Calculated properties

Q: What does LDA give for trigonal Sb2B2P3As [P3m1, no. 156]?
A: The V/N is 17.2 Å3/atom.

Task: estimate the r²SCAN result for monoclinic ordered Mg0.5Zn0.5S0.5Se0.5 [Pm, no. 6] (-1.6% biaxial strain in the (001) plane).
Answer: V/N 22.3 Å3/atom

Task: estimate the B3PW91 result for LiNbO2 [P63/mmc] (+1.5% uniaxial strain along [1-100]).
Answer: calculated E_g (direct) 2.695 eV

Task: estimate the v2-sregTM result for MnFe4Pt3Pd4 [Pmmm] (remark: not the ground state).
Answer: average DOS within approximately ±0.4 eV of the Fermi level 0.791 states/eV per atom, spin polarisation of the electronic states near the Fermi level -48.05 % and max. atomic spin moment m_s 3.710 Bohr magnetons

Q: What does r²SCAN give for MoCo3 [I4/mmm] (on the lattice of MoPt3) (remark: doubtful)?
A: The mean NN distance is 2.746 angstrom and the Co-site bond length averaged over the 12 nearest neighbours is 2.782 angstrom.

Task: estimate the HSE result for orthorhombic Ta2TiMoSi4 [Pmm2, no. 25].
Answer: average DOS within approximately ±0.2 eV of the Fermi level 0.305 states/eV per atom

Task: estimate the r2SCAN+rVV10 result for rhombohedral ordered Ge0.875Si0.125C [R3m, no. 160] (at 0.5 GPa).
Answer: average DOS within approximately ±0.4 eV of the Fermi level 0.142 states/eV per atom

Q: What does HSE give for monoclinic PdCo2Sn4 [C2/m, no. 12] (+1.6% biaxial strain in the (100) plane)?
A: The average DOS within approximately ±0.2 eV of the Fermi level is 0.377 states/eV per atom.

Task: estimate the GFN1-xTB (tight binding) result for rhombohedral Ti3O [R32, no. 155] (at 4 GPa).
Answer: average DOS within approximately ±0.4 eV of the Fermi level 3.007 states/eV per atom

Q: What does HSE give for tetragonal Y4AlS3 [I4/mmm, no. 139]?
A: The calculated electronic band gap is 0.00 eV.

Q: What does GGA-PBEsol give for trigonal Ba3ScCo2O9 [P-3m1, no. 164]?
A: The magnetic moment is 0.21 Bohr magnetons per atom.

Task: estimate the r2SCAN+rVV10 result for triclinic CuMnO2 [P-1, no. 2].
Answer: max. atomic spin moment m_s 3.670 Bohr magnetons
Experimentally, it has an ordered moment of 3.05 μB (triclinic, magnetically ordered, powder, for Mn, earlier neutron diffraction).

Task: estimate the MACE-MPA-0 (machine-learned potential) result for tetragonal CoCu3Al4 [P4/mmm, no. 123].
Answer: wavenumber of the lowest-lying optical phonon at the Brillouin zone centre (negative if imaginary) 88.97 cm^-1

Q: What does HSE03 give for Zr4SnC2Se [P-6m2] (-2.25% biaxial strain in the (0001) plane)?
A: The calculated electronic band gap is 0.00 eV.

Task: estimate the GGA-PBEsol result for hexagonal NbRuSi [P-62m, no. 189].
Answer: V/N 14.5 Å3/atom

Task: estimate the SG4 result for CuAlTe2 [Pmn21] (remark: doubtful: the gap is so narrow that the bands may be inverted).
Answer: average electron effective mass 0.08 mₑ